PBEsol run on Al3B2P4Sb (R3m, no. 160) (remark: without LO-TO splitting) finished: highest phonon wavenumber at q = 0 (without LO–TO splitting) = 726 cm-1
MACE-MPA-0 (machine-learned potential) run on Hf2Ti2Ru (R-3m, no. 166) finished: bulk modulus B = 133 GPa
PBEsol run on La3P2Se (Immm, no. 71), with the lattice vectors of La3P2S (remark: without LO-TO splitting) finished: highest phonon wavenumber at q = 0 (without LO–TO splitting) = 265 cm-1
N12 run on CaPdTe (I4_1md, no. 109) finished: volume per atom = 24.3 Å^3/atom
r2SCAN run on Ca3Nb2O8 (C2/m) finished: m_e* = 1.82 m₀
optB88-vdW run on Mg3SnSe4 (Cmmm, no. 65) finished: formation energy = -1.14 eV per atom
SOGGA run on RuPd2NiGe2 (P-4m2, no. 115) finished: density of electronic states g(E) within roughly 0.2 eV on either side of the Fermi level = 0.785 states/eV per atom, Voigt–Reuss–Hill shear modulus = 43.93 GPa, Young's modulus (Voigt–Reuss–Hill average) = 122.7 GPa, elastic tensor component C11 = 215.9 GPa, elastic tensor component C12 = 182.7 GPa, elastic tensor component C13 = 168.5 GPa
HSEsol run on Cu2HgSnTe4 (I-42m, no. 121), +2.25% shear, axes [110] and [001] finished: theoretical bandgap = 0.27 eV
HSE06 run on RuGe2 (C2/m, no. 12) (remark: without LO-TO splitting) finished: highest phonon wavenumber at q = 0 (without LO–TO splitting) = 349 cm-1
mBEEF run on 2H-MoTe2 finished: theoretical smallest direct gap = 1.041 eV [measured: smallest direct gap = 1.03 eV (room-temperature photoluminescence)]
WC run on ordered Hf0.5Zr0.5ZnCuAl (P-4m2, no. 115) finished: volume per atom = 15.1 Å^3/atom
HSE06 run on Au3Zn2Al (Cmmm, no. 65) finished: formation energy = -0.29 eV per atom
HSE06 run on LiSr2AgO4 (P4/mmm) finished: theoretical bandgap = 2.34 eV
PBEsol run on La3Fe6Si2Ge (C2/m, no. 12) (remark: doubtful: it relaxed to a cell whose proportions differ from the given one's by over 8%) finished: density of electronic states g(E) within roughly 0.4 eV on either side of the Fermi level = 0.830 states/eV per atom, DOS spin polarization near E_F = -6.78 %, Voigt–Reuss–Hill shear modulus = 45.43 GPa, Young's modulus (Voigt–Reuss–Hill average) = 119.7 GPa, Γ-point frequency of the computational cell's topmost phonon branch = 413.6 cm-1, maximum spin magnetic moment on a single atom = 1.372 μB
HSE06 run on rhombohedral perovskite LaCuO3, under uniaxial strain of +1.2% in the [0001] direction finished: theoretical bandgap = 0.00 eV
HSE06 run on LuPb (Cmcm, no. 63) finished: frequency of the lowest Γ-point optical mode (negative values denote imaginary frequencies) = 28.61 cm-1
HSE06 run on Cr2Co (Fd-3m, no. 227), under biaxial strain of -1.5% in the (111) plane, other dimensions fixed (remark: without LO-TO splitting) finished: highest phonon wavenumber at q = 0 (without LO–TO splitting) = 328 cm-1
HSE06+D3(BJ) run on Hf3S2Se3Te (P3m1, no. 156), -1.6% equibiaxial strain in (0001) finished: theoretical bandgap = 0.00 eV
PBEsol run on ordered In0.25Ga0.5Al0.25As (Pmm2, no. 25), under biaxial strain of +2.4% in the (100) plane, other dimensions fixed (remark: doubtful: the gap is so narrow that the bands may be crossed or inverted) finished: theoretical smallest direct gap = 0.043 eV
r2SCAN run on Sr4PbSe5 (I4/m, no. 87) finished: hole effective mass (harmonic mean over directions) = 0.408 m₀
HSE06 run on ReRh2 (Cmcm), +1% biaxial strain in the (010) plane finished: density of electronic states g(E) within roughly 0.2 eV on either side of the Fermi level = 0.464 states/eV per atom, strain energy E_s = 5.935 meV atom⁻¹, mean in-plane stress σ_∥ (positive = tensile) = 6.872 GPa
SevenNet-l3i5 (machine-learned potential) run on Ca2ZrO4 (Pbam, no. 55) finished: frequency of the lowest Γ-point optical mode (negative values denote imaginary frequencies) = 89.68 cm-1
HSE06 run on Ti2Ni (I4/mmm), -1.2% biaxial strain in the (001) plane finished: density of electronic states g(E) within roughly 0.2 eV on either side of the Fermi level = 0.525 states/eV per atom, Fermi velocity averaged over the Fermi surface = 5.035 10⁵ m/s, strain energy E_s = 2.035 meV atom⁻¹, mean in-plane stress σ_∥ (positive = tensile) = -1.799 GPa
HSE06 run on β-NaN3 finished: volume per atom = 14.9 Å^3/atom
mBJ run on SrZnO2 (R-3m, no. 166) (remark: doubtful) finished: hole effective mass (harmonic mean over directions) = 1.169 m₀
r²SCAN+rVV10 run on Na2LaO6I (R-3, no. 148), +2% equibiaxial strain in (11-20) finished: volume per atom = 14.0 Å^3/atom
PBEsol run on CaPbTi2O6 (Amm2) finished: Voigt–Reuss–Hill shear modulus = 44.16 GPa, Young's modulus (Voigt–Reuss–Hill average) = 112.0 GPa, ν_H = 0.268, isotropic aggregate V_P = 4.869 km/s, transverse sound velocity v_t of the polycrystalline aggregate = 2.740 km/s
PBEsol run on HgGaAlTe3Se (P1, no. 1) (remark: doubtful) finished: ε_∞ (isotropic average) = 10.56, n_∞ (orientational average) = 3.249
PBEsol run on YGeBi (Cmcm, no. 63) finished: density of electronic states g(E) within roughly 0.2 eV on either side of the Fermi level = 0.378 states/eV per atom, Voigt–Reuss–Hill shear modulus = 41.16 GPa, Young's modulus (Voigt–Reuss–Hill average) = 103.1 GPa, ν_H = 0.252, isotropic aggregate V_P = 3.868 km/s, transverse sound velocity v_t of the polycrystalline aggregate = 2.226 km/s
LDA run on ordered MgS0.6Se0.4 (Cm, no. 8), under biaxial strain of +2.4% in the (001) plane, other dimensions fixed finished: theoretical smallest direct gap = 2.612 eV
PET-OMAD-S (machine-learned potential) run on B2 TiRu (Pm-3m, no. 221), +2.25% shear, axes [001] and [110] finished: frequency of the lowest Γ-point optical mode (negative values denote imaginary frequencies) = 210.5 cm-1
HSE06 run on Mg2BC2 (I4/mmm, no. 139) finished: formation energy = 0.20 eV per atom